Q: What does PBE give for GaP?
A: The average volume per atom is 21.0 Å³ per atom.
Measurements on it find a volume of 20.24 Å³/atom (diffraction).

Q: What does r²SCAN give for K2NiF4-type Ba2SnO4?
A: The average volume per atom is 16.5 Å³ per atom.
Experiment gives it a volume of 16.17 Å³/atom (diffraction).

Q: What does non-SCC DFTB (tight binding) give for low quartz (SiO2) (-1.2% isotropic strain within the (0001) plane)?
A: The average volume per atom is 12.0 Å³ per atom.
Measurements on unstrained SiO2 (P3121) find a volume of 12.56 Å³/atom (diffraction).

Task: estimate the PET-MAD-S 1.6 (machine-learned potential) result for AgZnP (F-43m).
Answer: average volume per atom 17.5 Å³ per atom

Q: What does PET-OMAD-S (machine-learned potential) give for beta-HgS?
A: The average volume per atom is 25.3 Å³ per atom.
Measurements on it find a volume of 25.05 Å³/atom (diffraction).

Q: What does PBE give for GeSiC2 (P-4m2)?
A: The average volume per atom is 11.3 Å³ per atom.

Q: What does PET-OMat-S (machine-learned potential) give for AuAg2Ga (P-6m2)?
A: The average volume per atom is 17.7 Å³ per atom.

Q: What does MACE-MPA-0 (machine-learned potential) give for SiGe (P-6m2) (+3.6% isotropic strain within the (0001) plane)?
A: The average volume per atom is 23.1 Å³ per atom.

Task: estimate the r²SCAN result for RbN3 (P4/mmm).
Answer: average volume per atom 19.5 Å³ per atom

Task: estimate the r²SCAN result for MgHgS2 (P-4m2) (+1% biaxial strain in the (001) plane).
Answer: average volume per atom 24.3 Å³ per atom

Q: What does LDA give for cubic Rb2Te (uniaxial [001] strain of -2%)?
A: The average volume per atom is 46.5 Å³ per atom.

Task: estimate the PET-MAD-S 1.6+D3(BJ) (machine-learned potential) result for NaCl-type SrO (+1% isotropic strain within the (111) plane).
Answer: average volume per atom 17.2 Å³ per atom
When unstrained SrO (Fm-3m) is measured, the volume is 17.19 Å³/atom (298 K, diffraction).

Task: estimate the PBEsol result for GaSb.
Answer: average volume per atom 28.5 Å³ per atom

Q: What does PBEsol give for IrAgNiAl3 (P4mm)?
A: The average volume per atom is 13.7 Å³ per atom.

Task: estimate the PBEsol result for rhombohedral NaN3 (at 3 GPa).
Answer: average volume per atom 13.2 Å³ per atom

Q: What does MACE-MPA-0 (machine-learned potential) give for In2Ni (I4/mcm)?
A: The average volume per atom is 18.9 Å³ per atom.